Simulation summary

DFT-r2SCAN run on Ga2InN3 (space group I-4m2) finished: V/N = 12.7 Å³/atom
DFT-PBEsol run on NaSrSb (space group P6̄2m) finished: V/N = 31.1 Å³/atom
AM05 run on hcp Re (space group P63/mmc), -1.2% biaxial strain in the (0001) plane finished: V/N = 14.2 Å³/atom [experimental value: unstrained Re (P63/mmc): volume 14.71 Å³/atom (diffraction)]
DFT-r2SCAN run on LaPd₂Ga₂ (space group I4/mmm) finished: V/N = 19.7 Å³/atom
DFT (LDA) run on zinc-blende ZnS, (001) biaxial strain, ε = +3% finished: V/N = 18.9 Å³/atom [experimental value: unstrained ZnS (F-43m): volume 19.09 Å³/atom (diffraction)]
revPBE+D3(BJ) run on wurtzite BeTe (space group P63mc) finished: V/N = 21.3 Å³/atom
DFT (LDA) run on nickel monoaluminide (space group R3̄m) finished: V/N = 11.4 Å³/atom [experimental value: NiAl (Pm-3m): volume 11.96 Å³/atom (diffraction)]
rigid-ion Morse (force field) run on monoclinic zirconium dioxide, under 6 GPa pressure finished: V/N = 11.4 Å³/atom [experimental value: ZrO2 (P21/c) at ambient pressure: volume 11.72 Å³/atom (diffraction)]
PET-OMAD-S (machine-learned potential) run on CaCd₂P₂ (space group P3̄m1), (0001) biaxial strain, ε = +2.4% finished: V/N = 22.3 Å³/atom [experimental value: unstrained CaCd2P2 (P-3m1): volume 22.28 Å³/atom (diffraction)]
DFT-PBEsol run on NiCuAl₃ (space group P3m1) finished: V/N = 13.9 Å³/atom
MACE-MPA-0 (machine-learned potential) run on Li₆BiSb (space group Pmmn), (2,2) superlattice finished: V/N = 18.3 Å³/atom
DFT-PBEsol run on inverse perovskite potassium auride oxide finished: V/N = 28.0 Å³/atom [experimental value: volume 28.78 Å³/atom (diffraction)]
DFT-PBEsol run on VWCP (space group R3m) finished: V/N = 11.8 Å³/atom
PET-OMAD-S (machine-learned potential) run on antifluorite beryllium carbide, under 10 GPa pressure finished: V/N = 6.4 Å³/atom [experimental value: Be2C (Fm-3m) at ambient pressure: volume 6.77 Å³/atom (diffraction)]
DFT-PBEsol run on HfSiC₂ (space group P3m1), ε_[11̄00] = +1%, uniaxial finished: V/N = 13.1 Å³/atom
DFT-r2SCAN run on CsCl-type VRu finished: V/N = 13.3 Å³/atom [experimental value: volume 13.50 Å³/atom (diffraction)]